DFT results

## LiPaUO6 (Pbcn)
r2SCAN meta-GGA results
net magnetization: 0.00 μ_B/atom

## NbV₇Te₈ (C2/m)
r2SCAN+rVV10 results
density: 6.71 g/cm3
decomposition energy ΔE_d (compound minus competing phases): 44 meV/atom
cohesive energy of the solid: 4.41 eV/atom

## MnGa (Pmma), (1 0 0) surface plane
r2SCAN meta-GGA results
specific surface energy: 1.07 J/m2

## rock-salt ThC (Fm3̄m)
r2SCAN meta-GGA results
heat of formation: -0.41 eV/atom
experiment: formation enthalpy = -125.6 kJ/mol (298 K)

## AgAl₃As₂Se₂ (P4̄m2)
GLLB-SC results
calculated GLLB-SC band gap: 2.44 eV

## Rh2Pd3Bi4 (C2/m)
r2SCAN+rVV10 results
net magnetization: 0.00 μ_B/atom

## BaTiAs₂ (Cccm)
r2SCAN meta-GGA results
mean atomic volume: 29.4 A^3/atom

## TaFe2Rh (F-43m)
r2SCAN meta-GGA results
net magnetization: 1.39 μ_B/atom

## HgSnSe (Cmme), (0 0 1) surface plane
r2SCAN+rVV10 results
workfunction: 4.09 eV

## cubic perovskite KNiF₃
r2SCAN+U results
mean atomic volume: 12.9 A^3/atom

## Bi2GeSe4 (R-3m)
r2SCAN+rVV10 results
G-modulus: 24 GPa
E: 60 GPa

## TiTaN₃ (Pnma)
r2SCAN meta-GGA results
density: 9.50 g/cm3
decomposition energy ΔE_d (compound minus competing phases): 141 meV/atom
cohesive energy of the solid: 6.74 eV/atom
D(E_F): 0.05 per eV per atom

## Mo₄Co₄Si₇ (I4/mmm), non-spin-polarized
r2SCAN meta-GGA results
density: 7.39 g/cm3
cohesive energy of the solid: 5.37 eV/atom
D(E_F): 0.494 per eV per atom

## V₄Rh (C2/m), (0 0 1) surface plane
r2SCAN meta-GGA results
workfunction: 3.87 eV

## Cs₃MnCl₅ (I4/mcm), (1 0 1) surface plane
r2SCAN+U+rVV10 results
specific surface energy: 0.25 J/m2

## TlAg₂AsS₄ (I4̄2m), (3 0 1) surface plane
r2SCAN meta-GGA results
specific surface energy: 0.23 J/m2

## rhombohedral CuFeO₂
r2SCAN+U+rVV10 results
highest magnetic moment on any atom: 4.00 μB
magnetisation μ_0M: 0.00 T
energy change from FM to the most stable non-FM ordering: -11 meV per magnetic atom
experiment: ordered moment = 4.4 μB (for Fe, by neutron diffraction), saturation moment per atom = 1.25 μB (delafossite, rhombohedral, powder, in a saturating field, 8 K, pulsed-field magnetization)

## ScGe3As5 (P21/m)
r2SCAN+rVV10 results
density: 4.83 g/cm3
decomposition energy ΔE_d (compound minus competing phases): 169 meV/atom
cohesive energy of the solid: 3.76 eV/atom
D(E_F): 0.12 per eV per atom

## CoTaO₄ (I4₁md)
r2SCAN+U results
maximum altermagnetic splitting ΔE_max: 0.38 eV
average altermagnetic (AM) splitting of opposite-spin bands: 0.070 eV

## Ba₂GaSe₃ (P1̄)
r2SCAN meta-GGA results
heat of formation: -1.79 eV/atom

## GeRuO3 (Pmn21)
r2SCAN meta-GGA results
density: 7.22 g/cm3
decomposition energy ΔE_d (compound minus competing phases): 93 meV/atom
cohesive energy of the solid: 5.10 eV/atom
D(E_F): 0.23 per eV per atom

## Ca₂FeNbO₆ (P2₁/c)
r2SCAN meta-GGA results
mean atomic volume: 11.7 A^3/atom

## Zn5N3 (R-3)
r2SCAN meta-GGA results
net magnetization: 0.00 μ_B/atom

## Rb₁₂GaGe₄NbS₁₈ (Cm)
DD-r2SCANH with spin-orbit coupling results
calculated band gap E_g: 2.57 eV

## LaGa₂P₃ (Amm2)
r2SCAN+rVV10 results
heat of formation: -0.78 eV/atom

## Lu₂Co₃Ru (P6₃/mmc), (101̄3) surface plane
r2SCAN meta-GGA results
specific surface energy: 1.92 J/m2

## HoOBr (P4/nmm), orbitals: Br Ho O
r2SCAN+rVV10 results
remark: 4f moments left out
2D magnetization M_2D of a freestanding layer: 0 μB per nm²

## Y₃Co₁₃Al₂ (Cmmm)
r2SCAN meta-GGA results
net magnetization: 0.00 μ_B/atom

## Ti₂Sn (P6₃/mmc)
r2SCAN meta-GGA results
heat of formation: -0.37 eV/atom

## Cu₆InO₈ (Fm3̄m)
r2SCAN+U results
G-modulus: 44 GPa
E: 119 GPa

## CuMn2O3 (Cm)
r2SCAN+U results
heat of formation: -1.63 eV/atom

## LaTiBi (P4/nmm), (1 1 2) surface plane
r2SCAN meta-GGA results
specific surface energy: 0.81 J/m2